Computed values

When KTlFeBr5 (space group C2/c, No. 15) is calculated with r2SCAN+U+rVV10, the cell volume per atom is 34.1 Å³/atom.
When CsAgLaCl5 (space group C2/c, No. 15) is calculated with r2SCAN+rVV10, the cell volume per atom is 33.6 Å³/atom.
We ran r2SCAN meta-GGA on La2YPt2AgIn3 (space group Amm2, No. 38) and found that its cell volume per atom is 23.8 Å³/atom.
We ran r2SCAN meta-GGA on TiNb2 (space group C2/m, No. 12) and found that its cell volume per atom is 17.7 Å³/atom.
Experiment gives RhSe (P63/mmc) a volume of 15.95 Å³/atom (diffraction). We ran r2SCAN meta-GGA on RhSe (space group R3m) and found that its cell volume per atom is 17.9 Å³/atom.
When Ba5Sr2Au (space group Cmc21, No. 36) is calculated with r2SCAN meta-GGA, the cell volume per atom is 54.4 Å³/atom.
We ran r2SCAN+U on Ba3MnRu2O9 (space group P-3m1, No. 164) and found that its cell volume per atom is 13.3 Å³/atom.
We ran r2SCAN meta-GGA on Ra2SrV2O8 (space group R3m, No. 160) and found that its cell volume per atom is 16.0 Å³/atom.